[isotropic Eliashberg theory in PBEsol] TlHf2C MAX phase: superconducting Tc within the isotropic approximation to Eliashberg theory = 0.0 K
[isotropic Eliashberg theory in PBEsol] Li5Ge2 (R-3m): superconducting Tc within the isotropic approximation to Eliashberg theory = 0.0 K
[isotropic Eliashberg theory in PBEsol] orthorhombic YGe (No. 62): superconducting Tc within the isotropic approximation to Eliashberg theory = 0.0 K
[isotropic Eliashberg theory in PBEsol] tetragonal Ga7AgAc2 (No. 115): superconducting Tc within the isotropic approximation to Eliashberg theory = 0.0 K
[isotropic Eliashberg theory in PBEsol] cubic CaSr2Ra (No. 225): superconducting Tc within the isotropic approximation to Eliashberg theory = 0.0 K
[isotropic Eliashberg theory in PBEsol] hexagonal trinickel nitride: superconducting Tc within the isotropic approximation to Eliashberg theory = 0.0 K
[isotropic Eliashberg theory in PBEsol] RuCuBe2 (Fm-3m): superconducting Tc within the isotropic approximation to Eliashberg theory = 0.0 K
[isotropic Eliashberg theory in PBEsol] orthorhombic CaBN (No. 63): superconducting Tc within the isotropic approximation to Eliashberg theory = 0.4 K
[isotropic Eliashberg theory in PBEsol] orthorhombic AgPt2Ra2 (No. 71): superconducting Tc within the isotropic approximation to Eliashberg theory = 0.0 K
[isotropic Eliashberg theory in PBEsol] cubic SnAgLiNa (No. 216): superconducting Tc within the isotropic approximation to Eliashberg theory = 0.0 K
[isotropic Eliashberg theory in PBEsol] cubic Y3Te4 (No. 221): superconducting Tc within the isotropic approximation to Eliashberg theory = 0.0 K
[isotropic Eliashberg theory in PBEsol] tetragonal HgMg2Ra3 (No. 123): superconducting Tc within the isotropic approximation to Eliashberg theory = 0.0 K
[isotropic Eliashberg theory in PBEsol] tetragonal tungsten hemiboride (W2B) (No. 87): superconducting Tc within the isotropic approximation to Eliashberg theory = 5.2 K; vs observed: W2B (I4/mcm): superconducting temperature = 3.1 K
[isotropic Eliashberg theory in r²SCAN] CaTi3N4 (R-3m): superconducting Tc within the isotropic approximation to Eliashberg theory = 5.2 K
[isotropic Eliashberg theory in r²SCAN] monoclinic SnAl3Dy2La10 (No. 6): superconducting Tc within the isotropic approximation to Eliashberg theory = 2.2 K
[isotropic Eliashberg theory in PBEsol] LaAuSi (I41md): superconducting Tc within the isotropic approximation to Eliashberg theory = 3.4 K
[isotropic Eliashberg theory in PBEsol] Nb4C3S (P3m1): superconducting Tc within the isotropic approximation to Eliashberg theory = 5.7 K
[isotropic Eliashberg theory in PBEsol] tetragonal ScY3S2 (No. 99): superconducting Tc within the isotropic approximation to Eliashberg theory = 0.2 K
[isotropic Eliashberg theory in PBEsol] cubic Ga2RuLi (No. 225): superconducting Tc within the isotropic approximation to Eliashberg theory = 2.8 K
[isotropic Eliashberg theory in PBEsol] orthorhombic PbBa (No. 63): superconducting Tc within the isotropic approximation to Eliashberg theory = 0.0 K
[isotropic Eliashberg theory in PBEsol] fluorite-type niobium dihydride: superconducting Tc within the isotropic approximation to Eliashberg theory = 0.4 K
[isotropic Eliashberg theory in PBEsol] rhombohedral ZrSc2P2H2 (No. 166): superconducting Tc within the isotropic approximation to Eliashberg theory = 0.0 K
[isotropic Eliashberg theory in PBEsol] hexagonal Al2CaBaSi2 (No. 187): superconducting Tc within the isotropic approximation to Eliashberg theory = 0.7 K
[isotropic Eliashberg theory in PBEsol] MoBeB (P-6m2): superconducting Tc within the isotropic approximation to Eliashberg theory = 0.0 K
[isotropic Eliashberg theory in PBEsol] hexagonal TlCuTh (No. 186): superconducting Tc within the isotropic approximation to Eliashberg theory = 0.0 K
[isotropic Eliashberg theory in r²SCAN] tetragonal InTl2 (No. 139): superconducting Tc within the isotropic approximation to Eliashberg theory = 3.8 K
[isotropic Eliashberg theory in PBEsol] Na2Au (I4/mcm): superconducting Tc within the isotropic approximation to Eliashberg theory = 0.0 K
[isotropic Eliashberg theory in PBEsol] CuHgSe2 (P-4m2): superconducting Tc within the isotropic approximation to Eliashberg theory = 0.9 K
[isotropic Eliashberg theory in PBEsol] tetragonal Pb2Au (No. 140): superconducting Tc within the isotropic approximation to Eliashberg theory = 1.0 K; vs observed: superconducting temperature = 3.15 K
[isotropic Eliashberg theory in r²SCAN] NaAuSn (Pnma): superconducting Tc within the isotropic approximation to Eliashberg theory = 0.0 K
[isotropic Eliashberg theory in PBEsol] tetragonal SnPb5Na2 (No. 123): superconducting Tc within the isotropic approximation to Eliashberg theory = 4.7 K
[isotropic Eliashberg theory in r²SCAN] L11 PtCu (R-3m): superconducting Tc within the isotropic approximation to Eliashberg theory = 0.0 K